Simulation summary

PBEsol run on ScGe2SbS5, sheet, +0.5% biaxial strain in its plane (remark: doubtful) finished: ionization energy = 6.46 eV
PBE+D3(BJ) run on Mg2ZrGeO6 (space group Pmm2, No. 25) finished: unit cell dimension a = 3.730 Å, b lattice parameter = 7.273 Å, c-axis lattice parameter = 4.741 Å, mass density = 3.983 g cm⁻³, average nearest-neighbor distance = 1.906 Å
PBE0@PBE run on Cd3SeTe2 (space group I-4m2, No. 119), +1.6% biaxial strain in the (001) plane, other dimensions held (remark: doubtful: the k-mesh, or the interpolation on it, may be too coarse) finished: calculated band gap = 1.87 eV
GFN1-xTB (tight binding) run on In2As2AlP5 (space group R3m) finished: mean atomic volume = 22.0 Å3/atom
SevenNet-0 (machine-learned potential) run on FeCoGa2 (space group Pmc2_1, No. 26) finished: minimum optical phonon frequency ω_min at the Γ point (imaginary modes negative) = 66.09 1/cm
PBE run on SbInS2Te (space group Imm2) (remark: doubtful: the gap is so narrow that the bands may be inverted) finished: conduction-band effective mass = 0.58 m_e
r2SCAN run on ZrTiN2 (space group P-6m2) finished: DOS within ~0.2 eV of EF = 0.281 states/eV per atom
HSE06@PBE run on Li2Al2SiGe3O12 (space group P1, No. 1) finished: calculated band gap = 5.47 eV
rev-vdW-DF2 run on CdZnSSe (space group P-6m2, No. 187) finished: calculated lowest direct band-gap energy E_dir = 0.473 eV [experiment: Cd0.5Zn0.5S0.5Se0.5 (wurtzite, P63mc): band gap 2.43 eV (film, 300 K, optical transmission)]
PBE run on HfTiSi4 (space group Amm2, No. 38), -1.5% uniaxial strain along [001] (remark: doubtful: the average over energy may be far from the value at the Fermi level itself, and can even change the other way) finished: DOS within ~0.2 eV of EF = 0.245 states/eV per atom
PBEsol run on La2SnN2S2 (space group P-6m2, No. 187) finished: heat of formation = -0.87 eV per atom
r2SCAN run on YSc2Ga2N5 (space group Imm2, No. 44), -0.8% uniaxial strain along [001] finished: calculated lowest direct band-gap energy E_dir = 1.475 eV